Calculated properties

| crystal | space group | system | experimental value | method | remark | result |
|---|---|---|---|---|---|---|
| Y2Pt6Al | C2/m | -1.5% biaxial strain in the (001) plane | - | r²SCAN | - | lattice parameter a 9.456 Å; unit-cell edge length b 5.496 Å; lattice parameter c 6.326 Å; D_calc 14.31 g cm⁻³; mean nearest-neighbour distance 2.583 Å; shortest center-to-vertex distance in the Y coordination polyhedron 2.938 Å |
| Ta2CrFeRu2 | C2/m | +4.5% uniaxial strain along [100] | - | r²SCAN | doubtful | lattice parameter a 8.803 Å; unit-cell edge length b 5.124 Å; lattice parameter c 4.836 Å; D_calc 12.53 g cm⁻³; mean nearest-neighbour distance 2.580 Å; shortest center-to-vertex distance in the Ta coordination polyhedron 2.836 Å |
| Ti4GeN2 | Cmcm | +3% uniaxial strain along [100] | - | r²SCAN | - | lattice parameter a 3.285 Å; unit-cell edge length b 10.10 Å; lattice parameter c 10.55 Å; D_calc 5.544 g cm⁻³; mean nearest-neighbour distance 2.147 Å; shortest center-to-vertex distance in the Ti coordination polyhedron 2.052 Å |
| ordered Mg0.25Cd0.25Zn0.5S | I-42m | (001) biaxial strain, ε = +1.5% | - | HSE | - | lattice parameter a 5.659 Å; lattice parameter c 11.07 Å; D_calc 3.708 g cm⁻³; mean nearest-neighbour distance 2.406 Å; shortest center-to-vertex distance in the S coordination polyhedron 2.378 Å; largest S–ligand distance in the first coordination shell 2.539 Å |
| wolframite-type MgWO4 | P2/c | +0.75% uniaxial strain along [100] | MgWO4 (P2/c): a = 4.689, b = 5.675, c = 4.929 Å (on the paper's own axes); unstrained MgWO4 (P2/c): density 6.89 g/cm³ | GGA-PBEsol | - | lattice parameter a 4.724 Å; unit-cell edge length b 5.667 Å; lattice parameter c 4.924 Å; D_calc 6.857 g cm⁻³; mean nearest-neighbour distance 1.883 Å; shortest center-to-vertex distance in the W coordination polyhedron 1.805 Å |
| Sr4PbS5 | I4/m | - | - | HSE | - | lattice parameter a 9.535 Å; lattice parameter c 6.021 Å; D_calc 4.356 g cm⁻³; mean nearest-neighbour distance 3.003 Å |
| AuSn4 | I41/a | - | AuSn4 (Aea2): density 8.931 g/cm³ (297.8 K, specific gravity of alloy at this composition) | r²SCAN | - | lattice parameter a 6.347 Å; lattice parameter c 13.00 Å; D_calc 8.520 g cm⁻³; mean nearest-neighbour distance 2.911 Å |
| La5Ag4Cd | P4/mmm | (001) biaxial strain, ε = +2% | - | r²SCAN | - | lattice parameter a 3.901 Å; lattice parameter c 18.83 Å; D_calc 7.174 g cm⁻³; mean nearest-neighbour distance 3.326 Å; shortest center-to-vertex distance in the Ag coordination polyhedron 3.310 Å; largest Ag–ligand distance in the first coordination shell 3.341 Å |